Formula, Symmetry, System, Theory, Remark, Result, measured
Rb₂ScInF₆, "Fm3̄m, cubic", -, SevenNet-0 (machine-learned potential), -, volume 20 Å³/atom, -
CuPt-ordered In2PAs, R3m, -, r²SCAN, -, lattice constant a 4.247 Å; lattice constant c 20.81 Å; density 5.142 g/cm³; mean distance to the nearest neighbour 2.580 Å; shortest distance between two atoms 2.559 Å, -
Sb2Se2Te, -, "neutral Se vacancy (6-fold site) in a sheet, under -1.5% of biaxial strain in its plane, 35-atom cell", HSE06@PBE, doubtful, ionization energy 5.1 eV, -
BiRuO3, R3c, "Sn substituting for Bi, 1 in 6", r²SCAN, -, lattice constant a 5.739 Å; lattice constant c 12.51 Å; mean distance from the doped site to its 6 nearest neighbours 2.247 Å; change in volume per atom -1.912 %, -
InN, F-43m, "(110) surface, 5.3 Å film", revPBE+D3(BJ), -, electron affinity 4.4 eV, InN (P63mc): electron affinity = 5.8 eV (approximate)
Ta₃AlC₂, "P6₃/mmc, hexagonal", "Si substituting for Al (Si_Al), substitution level 1/8", LDA, -, density of states within about 0.4 eV of the Fermi level 0.216 states/eV per atom, -
Al₂Ni, "C2/c, monoclinic", -, MACE-MPA-0 (machine-learned potential), -, energy of formation -0.4 eV/atom, -
Cd₂ZnS₂Se (112̄0) surface, "P3m1, trigonal", 8.3 Å thick, LDA, -, computed band gap 1.5 eV, -
Hf₆C₅, "C2/m, monoclinic", "Cl substituting for C (Cl_C) (site 1 of 3), x_Cl = 20%", GGA-PBEsol, -, lattice constant a 5.692 Å; lattice constant b 10.09 Å; lattice constant c 5.691 Å; mean distance from the doped site to its 6 nearest neighbours 2.526 Å; change in volume per atom 5.211 %, -
pyrite-type tin(IV) oxide (001) surface, "Pa3̄, cubic", 5.1 Å thick, PBE+D3, -, surface energy 1.6 J/m2, -
geikielite (magnesium titanium trioxide), -, "(112̄0) surface, 5.1 Å thick", GGA-PBEsol, -, ionization energy 6.7 eV, -
Ti₂CO (101̄0) surface, "R3̄m, rhombohedral", 5.2 Å thick, GGA-PBE, doubtful: it includes the strain energy of another functional's geometry, surface energy 3.0 J/m2, -
MnFeB₈ (110) surface, "P2/m, monoclinic", 5.0 Å thick, r²SCAN, -, net moment 0.1 μB/atom, -
AuGa, -, "(001) film, ~13 Å thick, outermost Ga replaced by Al", GGA-PBEsol, -, mean distance to the nearest neighbour 2.590 Å; height between the outermost atoms 11.01 Å; distance from a replaced site to the nearest atom of the rest of the film 2.545 Å, -
BaCdSbF (100) surface, "P4/nmm, tetragonal", 7.0 Å thick, rev-vdW-DF2, -, ionization energy 3.4 eV, -
NiCu, C2/m, "(100) surface, 12.1 Å film", revPBE, -, density of states within about 0.2 eV of the Fermi level 1.111 states/eV per atom; spin polarisation near the Fermi level -51.50 %; largest spin moment on one atom 0.341 μB, -
Si₄C₃Ge, "I4̄2m, tetragonal", "N substituting for C (N_C) (site 1 of 2), substitution level 1/12", GGA-PBE, doubtful, substitution energy -0.3 eV, -
ordered Hf₀.₅Ti₀.₅N (001) surface, "Pmmn, orthorhombic", 5.3 Å thick, LDA, doubtful: it includes the strain energy of another functional's geometry, surface energy 2.9 J/m2, -
Pb₃SSeTe, "P3m1, trigonal", "neutral S on the Se site (S_Se), 24-site supercell", HSE06@PBE, -, computed widest gap near the Fermi level 0.900 eV; computed gap between filled and empty levels 0.900 eV, -
α-gallium sesquioxide (0001) surface, -, 4.5 Å thick, r2SCAN+rVV10, -, ionization energy 6.3 eV, -
rhombohedral tungsten(IV) sulfide, -, "sheet, 1 monolayer", r2SCAN+rVV10, -, computed band gap 2.1 eV, "WS2 (R3m): optical gap = 2.12 eV (nanostructure, 1 layer, 12 K, reflection contrast)"
ordered NiGe₀.₅Si₀.₅ (100) surface, "Pmn2₁, orthorhombic", 5.0 Å thick, GGA-PBEsol, -, density of states within about 0.2 eV of the Fermi level 0.491 states/eV per atom, -
Mg2SO, I-42d, -, LDA, -, mean electron mass 0.32 m_e, -
Mn₃ZnCo₂Ga₂N₂, "Fmmm, orthorhombic", -, GGA-PBE, doubtful, density 7.499 g/cm³; mean distance to the nearest neighbour 2.071 Å; lattice constant a 7.565 Å; lattice constant b 7.631 Å; lattice constant c 7.910 Å; mean distance from Mn to its 2 nearest neighbours 1.903 Å, -